First-principles data

## (001) Y₂OS₂ surface (P2₁/c, monoclinic), slab thickness = 6.7 Å
r²SCAN results
ionization potential: 6.22 eV

## Cs4LiAg3Ti2Te8 (C2)
vdW-DF-C09 results
remark: doubtful: it includes the strain energy of another functional's geometry
enthalpy of mixing ΔH_mix from the C222 end members Cs₂Li₂TiTe₄ and Cs₂Ag₂TiTe₄: 0.637 meV atom⁻¹

## Hf-Au-In compound Hf₂Au₂In (P4₂/mnm, tetragonal), (100)-oriented surface, slab thickness = 11.2 Å
HISS results
density of states N(E) averaged over approximately EF ± 0.2 eV: 0.470 states/eV per atom

## Sr-Ca-Ag compound Sr₂CaAg₃ (P3̄m1, trigonal), (101̄0)-oriented surface, slab thickness = 13.9 Å
HSE results
remark: doubtful: it includes the strain energy of another functional's geometry
E_surf: 0.58 J m⁻²

## Rb₂CaZn₂Se₄ (rubidium calcium zinc selenide) (C2/m, monoclinic), (010)-oriented surface, slab thickness = 4.1 Å
r2SCAN+rVV10 results
E_surf: 0.44 J m⁻²

## Ba-Au-Zn-Sn compound Ba₂Au₃Zn₄Sn (C222, orthorhombic), Ag atom occupying a Zn lattice site (site 2 of 3), substitution level 1/12
r2SCAN+rVV10 results
substitution energy E_sub: 0.32 eV

## La6Sn2NO (Fm-3m), Bi substituting for Sn, 1 in 8
vdW-DF3-opt2 results
density of states N(E) averaged over approximately EF ± 0.4 eV: 0.807 states/eV per atom

## (010) ordered Cd₀.₈Hg₀.₂Te surface (Cm, monoclinic), slab thickness = 9.2 Å
GGA-PBEsol results
computed smallest direct gap: 1.235 eV
measured: bulk Cd0.8Hg0.2Te (alloy, F-43m): band gap 1.05 eV (300 K, optical transmission)

## Pb₆SeTe₅ (Pmmm, orthorhombic), neutral Pb vacancy defect (site 2 of 4), periodic cell with 24 atoms
HSE results
computed largest eigenvalue gap in the neighborhood of the Fermi level: 0.970 eV
computed electronic gap between occupied and empty levels: 0.000 eV

## Pd-Ag-Al compound Pd₃Ag₂Al (C2/m, monoclinic), Pb atom occupying an Al lattice site, substitution level 1/6
r2SCAN+rVV10 results
density of states N(E) averaged over approximately EF ± 0.4 eV: 0.268 states/eV per atom

## Cu₂ZnI₄ (copper zinc iodide) (I4̄2m, tetragonal), (101)-oriented surface, slab thickness = 5.3 Å
r2SCAN+D3(BJ)-ATM results
E_surf: 0.20 J m⁻²

## Mg-La-Au-Sn compound Mg₂La₃Au₃Sn (Amm2, orthorhombic)
MACE-MPA-0 (machine-learned potential) results
bulk modulus B: 61 GPa

## pyrite-type palladium dinitride, As atom occupying a Pd lattice site, with 25% arsenic
r²SCAN results
remark: doubtful
ΔV_atom/V_atom: -9.345 %

## LaPtRhGe₂ (lanthanum platinum rhodium germanide), thin film exposing the (100) face, ≈8-Å-thick layer with the outermost Pt substituted by Ni, indices in the ordered crystal's lattice basis
HSE results
computed band gap: 0.00 eV

## Ti2MnSe4S2 (C2/m)
r2SCAN+rVV10 results
mean atomic volume: 21.0 Å3/atom

## Ga₃Al₄As₇ (gallium aluminum arsenide) (R3, rhombohedral), neutral As vacancy defect (site 2 of 3), periodic cell with 28 atoms
MS0 results
computed largest eigenvalue gap in the neighborhood of the Fermi level: 1.101 eV
computed electronic gap between occupied and empty levels: 0.000 eV

## Pd-Sn compound Pd₂Sn₃ (P6₃/mmc, hexagonal)
vdW-DF-cx results
density of states N(E) averaged over approximately EF ± 0.4 eV: 0.352 states/eV per atom

## Nb2GaN (P63/mmc)
PET-OMAD-S (machine-learned potential) results
ΔHf: -0.83 eV/atom

## (110) inverse Heusler Fe₂CoAl surface, slab thickness = 9.9 Å
optB86b-vdW results
net magnetic moment μ: 1.32 μ_B/atom

## ordered Hf₀.₅Ti₀.₅GeO₄ (P2, monoclinic), neutral O vacancy defect (site 3 of 4), periodic cell with 24 atoms
SCAN+rVV10 results
computed largest eigenvalue gap in the neighborhood of the Fermi level: 2.333 eV
computed electronic gap between occupied and empty levels: 2.333 eV

## Pt-Pd compound Pt₅Pd₄ (Immm, orthorhombic)
MACE-MPA-0 (machine-learned potential) results
lowest Γ-point phonon frequency excluding acoustic modes (imaginary reported as negative): 65.64 1/cm

## CoPt9Cu2 (P4/mmm), neutral Pt vacancy (site 3 of 4), 48-atom cell
r²SCAN results
remark: doubtful: the run may have ended in a false, metastable or unconverged electronic or spin state
density of states N(E) averaged over approximately EF ± 0.4 eV: 0.856 states/eV per atom
near-EF spin polarization: -12.13 %
total spin moment ms of the cell: 11.73 μB

## ordered Cd₀.₁₂₅Zn₀.₈₇₅S (Pm, monoclinic), Al atom occupying a Zn lattice site (site 4 of 7), substitution level 1/14
optB88-vdW results
computed largest eigenvalue gap in the neighborhood of the Fermi level: 1.734 eV
computed electronic gap between occupied and empty levels: 0.000 eV

## Y4TaN5 (I4), (110) surface, 15.8 Å film
HSE results
remark: doubtful: it includes the strain energy of another functional's geometry
E_surf: 1.84 J m⁻²